First-principles data

DFT (LDA) run on MnBaPF (P4/nmm) finished: magnetic moment per atom = 0.91 μB per atom
SOGGA run on Ti5V3C2N2 (Cm), (010) surface, 10.2 Å film finished: magnetic moment per atom = 0.15 μB per atom
DFT (LDA) run on AlGaInMn₃ (Pm) finished: magnetic moment per atom = 1.29 μB per atom
HISS run on Fe₅O₈ (C2/m), (110) facet, 9.5 Å film finished: magnetic moment per atom = 1.54 μB per atom
DFT-r2SCAN run on CoFeLa₂O₆ (R3̄), (112̄0) facet, 10.9 Å film finished: magnetic moment per atom = 0.60 μB per atom
HISS run on ReZnF₆ (R3̄), (112̄0) facet, 10.3 Å film finished: magnetic moment per atom = 0.38 μB per atom
mBEEF run on NiNdSb₂ (P4/nmm) finished: magnetic moment per atom = 0.89 μB per atom
DFT-PBEsol run on Y₃CeS₆ (P2₁/m), (010) facet, 3.9 Å film finished: magnetic moment per atom = 0.10 μB per atom
DFT-HSE06 run on FeSrB (P4/nmm) finished: magnetic moment per atom = 0.43 μB per atom
DFT-PBEsol run on PdCoTi₂ (P4/mmm) finished: magnetic moment per atom = 0.06 μB per atom
DFT-HSE06 run on FeLuNO (P4/mmm), (110) facet, 4.6 Å film finished: magnetic moment per atom = 1.00 μB per atom
DFT-HSE06 run on Fe2P2O7, (010) film, about 12 Å thick, with Co for the outermost Fe finished: magnetic moment per atom = 0.67 μB per atom
DFT-r2SCAN run on Al₅Rh₆Mn (Cmmm), (010) facet, 6.3 Å film finished: magnetic moment per atom = 0.44 μB per atom
DFT-HSE06 run on GaNi₈Pt₂ (C2/m), (110) facet, 6.9 Å film finished: magnetic moment per atom = 0.71 μB per atom
DFT-r2SCAN run on Fe3S4 (C2/m) finished: magnetic moment per atom = 0.60 μB per atom; vs measured: Fe3S4 (Fd-3m): net moment 0.534 μB/atom (at 5 K, from the saturation magnetisation, on a powder of microcrystals)
DFT-PBEsol run on Mg3ZnV2O8 (R-3m) finished: magnetic moment per atom = 0.14 μB per atom